{"formula": "dioptase (CuSiO3·H2O)", "experiment": "band gap 3.8 eV (rhombohedral dioptase, hexahydrate, powder, 300 K, UV-VIS reflectance)", "xc": "B3LYP", "calculated direct band gap [eV]": 4.11}
{"formula": "dipotassium peroxide", "sg": "Cmce", "xc": "r2SCANh", "calculated direct band gap [eV]": 3.89}
{"formula": "CsPbI2Br", "sg": "Pnma", "xc": "B3LYP", "calculated direct band gap [eV]": 3.00}
{"formula": "calcium metavanadate", "sg": "C2/m", "xc": "B3LYP", "remark": "it relaxed far from the starting structure", "calculated direct band gap [eV]": 4.80}
{"formula": "thorium oxide sulfide", "sg": "P4/nmm", "case": "based on the r2SCAN crystal structure", "experiment": "band gap 2.22 eV (single crystal, single-crystal optical absorption)", "xc": "PBE0", "calculated direct band gap [eV]": 2.74}
{"formula": "CdI2-type vanadium dichloride", "sg": "P-3m1", "xc": "HSEsol", "calculated direct band gap [eV]": 4.15}
{"formula": "monoclinic TlGaSe2", "sg": "C2/c", "case": "on the r2SCAN+rVV10 structure", "xc": "CAM-B3LYP", "calculated direct band gap [eV]": 4.33}
{"formula": "RbSn2Br5", "sg": "I4/mcm", "case": "geometry from r2SCAN plus rVV10 nonlocal correlation", "experiment": "band gap 3.08 eV (powder, diffuse reflectance)", "xc": "LC-ωPBE", "calculated direct band gap [eV]": 7.76}